Relaxed structures from a DFT study of interstitial Au in Ge (Fd-3m)

They can include metastable forms and reference structures, such as a clean host or a free molecule. Learned potentials proposed many of the starting structures, and made any amorphous part.

A periodic cell (AuGe54, net moment 1 μB), relaxed in r2SCAN:
55
Lattice="8.5147 -8.5147 0 8.5147 0 8.5147 0 -8.5147 8.5147" pbc="T T T"
Ge 7.795 -6.384 2.13
Ge 4.968 -3.548 2.121
Ge 2.132 -0.719 2.132
Ge 9.234 -10.646 3.547
Ge 6.382 -7.796 3.546
Ge 3.546 -4.968 3.557
Ge 7.859 -9.169 4.939
Ge 10.727 -6.301 4.895
Ge 7.796 -3.551 4.943
Ge 4.965 -0.721 4.947
Ge 4.954 -6.397 4.966
Ge 2.117 -3.561 4.967
Ge 9.303 -7.723 6.319
Ge 9.199 -13.495 6.384
Ge 12.062 -10.645 6.372
Ge 3.536 -7.835 6.379
Ge 6.384 -4.965 6.37
Ge 6.5 -10.526 6.459
Ge 10.679 -9.161 7.743
Ge 2.015 -6.505 7.734
Ge 7.864 -6.349 7.747
Ge 7.831 -12.051 7.809
Ge 4.979 -9.196 7.813
Ge 13.481 -6.387 7.821
Ge 4.929 -3.586 7.769
Ge 10.644 -3.552 7.824
Ge 7.724 -0.796 7.877
Ge 11.958 -13.588 9.055
Ge 9.215 -10.536 9.148
Ge 6.397 -13.47 9.225
Ge 3.56 -10.633 9.226
Ge 6.491 -7.812 9.153
Ge 12.064 -7.796 9.248
Ge 9.169 -16.377 9.253
Ge 14.815 -10.733 9.302
Ge 9.233 -4.968 9.251
Ge 10.516 -12.041 10.507
Ge 4.998 -6.51 10.525
Ge 7.816 -9.213 10.622
Ge 13.451 -9.215 10.671
Ge 10.634 -6.398 10.664
Ge 7.815 -3.582 10.678
Au 12.771 -12.774 11.355
Ge 12.092 -16.332 12.039
Ge 9.214 -13.452 12.032
Ge 6.394 -10.635 12.046
Ge 9.211 -7.82 12.087
Ge 15.026 -13.507 12.203
Ge 12.029 -10.522 12.184
Ge 10.536 -9.219 13.556
Ge 7.814 -6.496 13.562
Ge 13.585 -11.958 13.655
Ge 12.099 -13.446 14.941
Ge 14.865 -16.386 14.966
Ge 9.164 -10.683 14.962
